Simulation summary

| Compound | Symmetry | System | Method | Remark | V/N [A^3/atom] | expt. |
|---|---|---|---|---|---|---|
| Sr3Ga3Ge2SbO14 | P321, no. 150 | - | SevenNet-l3i5 (machine-learned potential) | - | 14.1 | - |
| tetragonal BaTiO3 | - | ε_biax = -1.6% in the (110) plane | rigid-ion Morse (force field) | doubtful | 12.5 | unstrained BaTiO3 (P4mm): volume 12.86 Å³/atom (diffraction) |
| ZrGe | Fm-3m, no. 225 | - | r2SCAN | - | 20.5 | - |
| GeO2 | Ama2, no. 40 | - | PET-OMAD-S (machine-learned potential) | - | 16.4 | GeO2 (P42/mnm): volume 9.20 Å³/atom (diffraction) |
| Cd2Be2STe3 | P3m1 | - | r2SCAN+SOC | - | 26.5 | - |
| ordered InAl0.5Ga0.5Se3 | P1, no. 1 | at a pressure of 4 GPa | r2SCAN+D3(BJ)-ATM | - | 24.5 | - |
| Ta2Nb2CN | P3m1, no. 156 | ε_biax = -1% in the (11-20) plane | HSE06 | - | 13.4 | - |
| Ca2SF2 | I4/mmm, no. 139 | - | PBE0 | - | 16.6 | - |
| CsK4CuO2Se | P4/mmm | -1.5% uniaxial strain along [001] | PBEsol+D3 | - | 27.9 | - |
| wurtzite AlP | P63mc | +0.8% biaxial strain in the (0001) plane | AM05 | - | 20.7 | - |
| Ag3Al | Pm-3m, no. 221 | - | optB88-vdW | - | 17.2 | - |
| ordered Ge1.5Si1.5C | Pmm2, no. 25 | - | SevenNet-0 (machine-learned potential) | doubtful: it relaxed to a cell whose proportions differ from the given one's by over 8% | 15.8 | - |